{"formula": "MoV4", "sg": "#2", "xc": "DFT-PBEsol", "volume [Å³/atom]": 13.4}
{"formula": "In5N3Sb2", "sg": "R-3m", "xc": "rMS-RPBEl", "density of states within about 0.2 eV of the Fermi level [states/eV per atom]": 0.290}
{"formula": "SnPbTi2O6", "sg": "#107", "xc": "DFT (LDA)", "remark": "doubtful: it relaxed to a cell whose proportions differ from the given one's by over 8%", "formation energy [eV/atom]": -2.63}
{"formula": "SrMg5Sb4", "sg": "P-3m1", "xc": "PET-OMat-S+D3(BJ) (machine-learned potential)", "lowest optical phonon at the zone centre (negative if imaginary) [cm⁻¹]": 47.43, "mean lattice thermal conductivity at 300 K [W/(m K)]": 1.772, "lattice thermal conductivity across the c axis at 300 K [W/(m K)]": 1.680, "lattice thermal conductivity along the c axis at 300 K [W/(m K)]": 1.958, "mean lattice thermal conductivity at 300 K with a single isotope of each element [W/(m K)]": 1.786}
{"formula": "Al2SiS", "sg": "#122", "case": "[100] axis strained by +2%, remaining dimensions unchanged", "xc": "MS2", "calculated band gap [eV]": 1.55}
{"formula": "Mg4ZnCdS6", "sg": "#12", "case": "pressure: 20 GPa", "xc": "DFT-r2SCAN", "lattice constant a [Å]": 18.11, "lattice constant b [Å]": 3.494, "lattice constant c [Å]": 6.065, "density [g/cm³]": 4.290, "mean distance to the nearest neighbour [Å]": 2.455, "shortest distance from Zn to its first shell of neighbours [Å]": 2.442}
{"formula": "BAl3P3As", "sg": "#25", "xc": "GFN1-xTB (tight binding)", "shear modulus (Hill average) [GPa]": 37.51, "Young's modulus (Hill average) [GPa]": 98.13, "Poisson's ratio (Hill average)": 0.308, "Vickers hardness (empirical estimate) [GPa]": 5.664, "longitudinal speed of sound in a polycrystal [km/s]": 6.905, "transverse speed of sound in a polycrystal [km/s]": 3.637}
{"formula": "Co2GaGe", "sg": "#225", "case": "+4.5% biaxial strain parallel to (001)", "xc": "DFT-HSE06", "remark": "without LO-TO splitting", "highest zone-center phonon [cm-1]": 217}
{"formula": "Ba3B2Ti3O12", "sg": "#189", "xc": "MGGAC", "calculated band gap [eV]": 2.90}
{"formula": "Ga4P3Bi", "sg": "#215", "xc": "SOGGA11", "volume [Å³/atom]": 22.8}
{"formula": "BaPt2Cu2", "sg": "#139", "xc": "AM05", "density of states within about 0.2 eV of the Fermi level [states/eV per atom]": 0.396}
{"formula": "SrAl2O4", "sg": "P21", "xc": "DFT-HSE06", "calculated band gap [eV]": 5.92, "observed": "band gap = 6.5 eV"}
{"formula": "In4NPAs2", "sg": "#156", "case": "biaxially strained by +3% in the (10-10) plane, cell otherwise fixed", "xc": "SevenNet-0 (machine-learned potential)", "lowest optical phonon at the zone centre (negative if imaginary) [cm⁻¹]": 29.43}
{"formula": "BaLaCuS3", "sg": "#63", "xc": "SevenNet-l3i5 (machine-learned potential)", "remark": "without LO-TO splitting", "highest zone-center phonon [cm-1]": 288}
{"formula": "Lu2CrO6", "sg": "#121", "case": "sheared by +4.5% between the [110] and [001] axes", "xc": "DFT-HSE06", "calculated smallest direct gap [eV]": 3.830}
{"formula": "Rb2AuF", "sg": "R-3m", "xc": "DFT (LDA)", "hole mass (harmonic mean over directions) [m_e]": 2.006}
{"formula": "TlHF2", "sg": "#166", "case": "[0001] axis strained uniaxially by +1%", "xc": "DFT-r2SCAN", "remark": "without LO-TO splitting", "highest zone-center phonon [cm-1]": 1204}
{"formula": "Mg2CdHg4S7", "sg": "#160", "case": "biaxially strained by +1.5% in the (0001) plane, cell otherwise fixed", "xc": "DFT-r2SCAN", "energy relative to the unstrained cell [meV/atom]": 4.639, "mean in-plane stress, positive in tension [GPa]": 1.921}
{"formula": "TlScF6", "sg": "#148", "xc": "r2SCAN+rVV10", "formation energy [eV/atom]": -3.13}
{"formula": "Rh3CuGa2", "sg": "#164", "xc": "PET-OMat-S (machine-learned potential)", "shear modulus (Hill average) [GPa]": 74.73, "Young's modulus (Hill average) [GPa]": 197.5, "elastic constant C11 [GPa]": 297.8, "elastic constant C12 [GPa]": 141.8, "elastic constant C13 [GPa]": 118.8, "elastic constant C33 [GPa]": 305.9}
{"formula": "Co2NiSi3", "sg": "#12", "xc": "DFT-HSE06", "volume [Å³/atom]": 10.8}
{"formula": "α-germanium monoselenide", "sg": "#62", "xc": "r2SCAN+rVV10", "remark": "without LO-TO splitting", "highest zone-center phonon [cm-1]": 235, "observed": "GeSe (gamma, hexagonal layered, P63mc): highest zone-centre phonon = 269 cm⁻¹ (Raman spectroscopy)"}
{"formula": "ZnBiAsSe", "sg": "R3m", "xc": "DFT-HSE06", "formation energy [eV/atom]": -0.33}
{"formula": "Cd3Zn3S5Se", "sg": "#156", "xc": "DFT (LDA)", "remark": "doubtful: it includes the strain energy of another functional's geometry", "formation energy [eV/atom]": -0.72}